Calculated properties

We ran HSE12s on CoBa3O6 (C2/m, monoclinic) and found that its V/N is 16 Å^3/atom.
We ran DFT (PBEsol) on Hf2PbCaO6 (Imm2, orthorhombic) (+1% equibiaxial strain in (100)) (remark: without LO-TO splitting) and found that its highest phonon wavenumber at q = 0 (without LO–TO splitting) is 780 cm-1.
We ran DFT (PBEsol) on Mo2TaN3 (R32, rhombohedral) and found that its electrical resistivity at 300 K is 25 μΩ-cm.
When wurtzite-derived Mg2SbN3 (Cmc21) is calculated with r2SCAN meta-GGA, the elastic Debye temperature θ_D is 538.6 K.
When HgCu2GeTeS2Se (Cm, monoclinic) is calculated with PET-MAD-S 1.6 (machine-learned potential), the isotropic shear modulus μ (Hill approximation) is 22.93 GPa, the aggregate Young's modulus Y (VRH) is 60.95 GPa, the maximum zone-centre vibrational frequency of the computational cell is 309.6 cm-1, the enthalpy of mixing ΔH_mix from the Cm end members Cu2HgGeS3Se and Cu2HgGeTe3Se is 22.96 meV per atom, the Poisson's ratio (Voigt–Reuss–Hill average) is 0.329 and the longitudinal wave speed c_L in a polycrystal is 3.839 km s⁻¹.
When CuSc3O6 (P-1, triclinic) (+1.5% equibiaxial strain in (010)) is calculated with r2SCAN meta-GGA (remark: without LO-TO splitting), the highest phonon wavenumber at q = 0 (without LO–TO splitting) is 674 cm-1.
We ran DFT (PBEsol) on HgCdS2 (P3m1, trigonal) (+2.4% equibiaxial strain in (0001)) (remark: doubtful) and found that its average κ_L at 300 K is 2.732 W/(m K), its phonon thermal conductivity κ_ph in the plane normal to c at 300 K is 3.098 W/(m K), its lattice contribution to the c-axis thermal conductivity at 300 K is 1.999 W/(m K) and its mean phonon thermal conductivity κ_ph at 300 K, excluding phonon-isotope scattering is 2.772 W/(m K).
We ran r2SCAN meta-GGA on Ta2V3Ni (R-3m) and found that its phonon-limited basal-plane resistivity at 300 K is 56.73 μΩ-cm, its phonon-induced electrical resistivity in the c direction at 300 K is 59.48 μΩ-cm, its e-ph coupling constant is 0.632 and its conduction-electron mean free path at 300 K is 1.989 nm.
When Ga4NP2As (I-42m) (+5.4% shear strain between [110] and [001]) is calculated with HSE06 hybrid DFT (remark: without LO-TO splitting), the highest phonon wavenumber at q = 0 (without LO–TO splitting) is 565 cm-1.
When CuPd2Zr (I4/mmm, tetragonal) is calculated with DFT (PBEsol), the direction-averaged ρλ is 13.70 10⁻¹⁶ Ω m², the product of resistivity and electron mean free path in the ab plane is 13.82 10⁻¹⁶ Ω m², the out-of-plane (c-axis) ρλ product is 13.48 10⁻¹⁶ Ω m², the Poisson's ratio (Voigt–Reuss–Hill average) is 0.331, the longitudinal wave speed c_L in a polycrystal is 5.187 km s⁻¹ and the polycrystalline transverse sound velocity is 2.605 km s⁻¹.
We ran r2SCAN+D3(BJ) on Pt2Ti2S6TeSe (Cm, monoclinic) and found that its crystallographic density D_x is 5.998 g/cm^3, its mean nearest-neighbor separation is 2.384 Å, its lattice parameter a is 11.76 Å, its cell length b is 7.053 Å, its c-axis lattice parameter is 8.020 Å and its conventional-cell β is 132.6 deg.
When Lu2O2S (P-3m1) is calculated with HISS+SOC, the calculated band-gap energy is 4.6 eV. Measurements on it find a band gap of 4.48 eV (powder, diffuse reflectance).
When δ-WN (sheared by +3.6% between the [1-100] and [11-20] axes) is calculated with PET-OMat-S (machine-learned potential), the wavenumber of the lowest-lying optical phonon at the Brillouin zone centre (negative if imaginary) is 321.3 cm-1.
When BiAlScLiO6 (R3, rhombohedral) (ε = +3% along [1-100], all other strain components zero) is calculated with DFT (PBEsol) (remark: without LO-TO splitting), the highest phonon wavenumber at q = 0 (without LO–TO splitting) is 651 cm-1.
We ran r2SCAN+rVV10 on Co2RuAl3 (P4/mmm) and found that its density of states within about 0.2 eV of the Fermi energy is 0.353 states/eV per atom.
When MgCaGe (P6_3mc, hexagonal) is calculated with DFT (PBEsol) (remark: without LO-TO splitting), the highest phonon wavenumber at q = 0 (without LO–TO splitting) is 284 cm-1.
When V2CoO6 (C2/m, monoclinic) is calculated with TPSSh, the magnetic moment is 0.3 Bohr magnetons per atom. In the lab, V2CoO6 (C2/m) shows a saturation moment per atom of 0.5 μB (powder, in a saturating field, 2 K, SQUID-VSM).
We ran TM on GaInAu2O4 (Pnnm, orthorhombic) (remark: doubtful: it includes the strain energy of another functional's geometry) and found that its E_f is -1.1 eV atom⁻¹.
When Pb3La4GeO4 (I4mm, tetragonal) (using the La4SnPb3O4 cell parameters) is calculated with GAM (remark: doubtful), the density of states within about 0.4 eV of the Fermi energy is 0.426 states/eV per atom.
We ran PET-OMAD-S (machine-learned potential) on CdSrBaAs2 (Cmc2_1, orthorhombic) and found that its incompressibility is 39 GPa.
When Cr2VTi3N6 (C2/m, monoclinic) is calculated with DFT (PBEsol) (remark: doubtful), the V/N is 9 Å^3/atom.
We ran MS-B86bl on PtY (Pm-3m, cubic) and found that its V/N is 21 Å^3/atom.
When Bi3SbS4O4 (Amm2, orthorhombic) is calculated with r2SCAN meta-GGA (remark: doubtful: the cell and its end members may not have kept one structure), the enthalpy of mixing ΔH_mix from the I4/mmm end members BiSO and SbSO is -7.626 meV per atom.
When epsilon-InSe (P-6m2) is calculated with r2SCAN+D3(BJ), the E_f is -0.7 eV atom⁻¹. When InSe (phase not stated) is measured, the formation enthalpy is -0.607 eV/atom (298 K).
We ran PET-OMat-S (machine-learned potential) on KNa2Au3SbP (R3m) (-1.6% biaxial strain in the (0001) plane) and found that its strain energy E_s is 1.882 meV per atom and its mean in-plane stress (negative in compression) is -0.736 GPa.
We ran DFT-LDA on ScYSe2 (P4/mmm, tetragonal) and found that its V/N is 21 Å^3/atom.
When chalcopyrite AlCuS2 (uniaxial strain ε = +2% along [001]) is calculated with HSE06 hybrid DFT, the calculated band-gap energy is 3.2 eV. In the lab, AlCuS2 (I-42d) shows a band gap of 3.55 eV (as the free exciton's energy, at 10 or 77 K, by photoluminescence, on a single crystal).
When SrO2 (C2/c, monoclinic) is calculated with mTASK, the calculated lowest direct bandgap is 5.227 eV.
When TaTi2Si6 (C222, orthorhombic) is calculated with PET-OMAD-S (machine-learned potential), the V/N is 14 Å^3/atom.
We ran PET-OMat-S (machine-learned potential) on Au7Ni (Fm-3m, cubic) (remark: without LO-TO splitting) and found that its highest phonon wavenumber at q = 0 (without LO–TO splitting) is 159 cm-1.
When AgTeF6 (Fm-3m) is calculated with HSE06 hybrid DFT, the V/N is 21 Å^3/atom.
When CuNiTiSi2 (I-4m2, tetragonal) is calculated with DFT-LDA, the density of states within about 0.2 eV of the Fermi energy is 0.371 states/eV per atom.